Calculated properties

GGA-PBEsol gives TiYGe (P4/nmm, #129) a V/N of 20.3 A^3/atom. In the lab, it shows a volume of 20.85 Å³/atom (diffraction). SevenNet-l3i5 (machine-learned potential) predicts that L21 SnCuNi2 has a C11 of 147.6 GPa, a C12 of 161.3 GPa and a C44 of 69.83 GPa. SevenNet-0 (machine-learned potential) predicts that Co3PdGe2Si2 (Pm, #6) has a bulk modulus of 159 GPa. GGA-PBEsol gives PbGa4Si (R3m, #160) a density of states within about 0.2 eV of the Fermi energy of 0.425 states/eV per atom.